Simulation summary

DFT-r2SCAN run on Ta8N (P42/mnm) finished: lowest optical phonon at the zone centre (negative if imaginary) = 61.53 cm⁻¹
DFT-HSE06 run on Ir2Ga5 (C2/c) finished: volume = 16.2 Å³ per atom
DFT (LDA) run on HfAl3C2N2 (C2/m), lattice parameters set to HfMo3C2N2 values finished: density of states within about 0.2 eV of the Fermi level = 0.262 states/eV per atom
PET-OMat-S (machine-learned potential) run on Ru3NiAl4 (Cmmm) finished: bulk modulus = 181 GPa
vdW-DF-cx run on YPd2Zn3 (P6/mmm) finished: formation energy = -0.66 eV per atom
DFT-PBEsol run on CsNa2VSe4 (I-42m) finished: shear modulus (Hill average) = 5.71 GPa, Young's modulus (Hill average) = 15.64 GPa, elastic constant C11 = 38.79 GPa, elastic constant C12 = 18.06 GPa, elastic constant C13 = 11.30 GPa
DFT-PBEsol run on BaGa2B2O7 (R32) finished: volume = 15.6 Å³ per atom [measured: BaGa2B2O7 (Cmcm): volume 12.36 Å³/atom (diffraction)]
DFT-r2SCAN run on cobalt(III) sulfide (R-3c), lattice parameters set to Mn2S3 values (remark: doubtful: the gap is so narrow that the bands may be crossed or inverted) finished: theoretical band gap = 0.13 eV
DFT-r2SCAN run on Cr6Al2GaB6 (C2/m), +1% biaxial strain in the (100) plane finished: density of states within about 0.4 eV of the Fermi level = 0.612 states/eV per atom, energy relative to the unstrained cell = 3.083 meV/atom, mean in-plane stress, positive in tension = 5.303 GPa
DFT (LDA) run on ordered GeS0.25Se0.75 (Pm), +2% [010] uniaxial strain finished: mean electron effective mass = 0.25 electron masses
DFT-HSE06 run on SrCaMg4Al4N8 (P1) finished: theoretical band gap = 3.58 eV
DFT-PBEsol run on GaSnBi (I4mm) finished: volume = 24.9 Å³ per atom
SevenNet-0 (machine-learned potential) run on kaliochalcite (KH3Cu2S2O10) finished: shear modulus (Hill average) = 22.90 GPa, Young's modulus (Hill average) = 57.79 GPa, Poisson's ratio (Hill average) = 0.262, longitudinal speed of sound in a polycrystal = 4.665 km/s, transverse speed of sound in a polycrystal = 2.650 km/s, elastic Debye temperature = 392.9 K
DFT-r2SCAN run on ordered Sn0.5Si0.375Ge0.125 (P3m1), (0001)-plane biaxial strain: +0.75% finished: volume = 27.8 Å³ per atom
DFT-PBEsol run on InAl5PAs5 (P3m1) finished: volume = 23.3 Å³ per atom
DFT (LDA) run on FePt2Cd (P4/mmm) finished: density of states within about 0.2 eV of the Fermi level = 0.606 states/eV per atom, mean Fermi velocity = 4.805 10⁵ m/s, spin polarisation near the Fermi level = -45.45 %, largest spin moment on one atom = 2.841 μB, magnetocrystalline anisotropy (positive for an easy axis) = -0.250 meV/atom, magnetocrystalline anisotropy per volume (positive for an easy axis) = -2.655 MJ/m³
DFT-PBEsol run on Cu5Ge (C2/m) finished: formation energy = -0.02 eV per atom
LMBJ run on NiGeO3 (R32) finished: net magnetic moment = 0.40 μB per atom
SevenNet-0 (machine-learned potential) run on ScAu2Ga7 (I4/mmm) finished: lowest optical phonon at the zone centre (negative if imaginary) = 36.83 cm⁻¹
BLYP run on PbSi7C3Ge5 (R3m), P = 12 GPa finished: density of states within about 0.4 eV of the Fermi level = 0.108 states/eV per atom
AM05 run on MgIn2N (P63/mmc) (remark: doubtful) finished: density of states within about 0.2 eV of the Fermi level = 0.226 states/eV per atom
SevenNet-l3i5 (machine-learned potential) run on MgSb2 (Cmce) finished: volume = 28.8 Å³ per atom
DFT-HSE06 run on A15 Ti3Ir, +0.75% [110] uniaxial strain (remark: doubtful: the cells may differ in a second way, such as a distortion that only some of them made, so their differences needn't come from the stated change) finished: density of states within about 0.2 eV of the Fermi level = 0.691 states/eV per atom
DFT-r2SCAN run on Ag2Sb2MnSe6 (C2/c) finished: formation energy = -0.33 eV per atom